Computed values

* Cr3WSb8 [P422], -3.6% biaxial strain in the (110) plane, other dimensions held: r²SCAN density of states within about 0.4 eV of the Fermi energy 0.500 states/eV per atom, spin polarization near the Fermi level 23.26 %, largest local spin magnetic moment μ_spin 3.413 μ_B, energy difference ΔE with respect to the unstrained lattice 35.39 meV atom⁻¹, average in-plane stress (σ_xx + σ_yy)/2 (tensile > 0) -5.019 GPa
* Pt2NiTe6 [R-3]: rMS-RPBEl density of states within about 0.4 eV of the Fermi energy 0.442 states/eV per atom, ΔE_mix vs. P-3m1 PtTe2 and P-3m1 NiTe2 5.979 meV atom⁻¹
* La6As2SbBi3 [C2/m], at 3 GPa: optB88-vdW density of states within about 0.4 eV of the Fermi energy 0.218 states/eV per atom
* Pd3Al [R-3m]: r2SCAN+rVV10 density of states within about 0.4 eV of the Fermi energy 0.702 states/eV per atom
* VAu4 [C2/m]: HISS density of states within about 0.4 eV of the Fermi energy 0.233 states/eV per atom, largest local spin magnetic moment μ_spin 2.649 μ_B; vs measured: VAu4 (I4/m): ordered moment = 1 μB (for V, pulsed-field magnetization)
* TiTe3 [P2_1/m]: TM density of states within about 0.4 eV of the Fermi energy 0.373 states/eV per atom
* Bi10SrBa [C2/m], under +6.75% shear between [010] and [100]: HISS (remark: doubtful: it relaxed to a cell whose proportions differ from the given one's by over 8%) density of states within about 0.4 eV of the Fermi energy 0.343 states/eV per atom, energy difference ΔE with respect to the unstrained lattice 6.095 meV atom⁻¹, τ 0.835 GPa
* 1T-WS2: HSE06+D3(BJ) density of states within about 0.4 eV of the Fermi energy 0.300 states/eV per atom, maximum zone-centre vibrational frequency of the computational cell 417.7 cm-1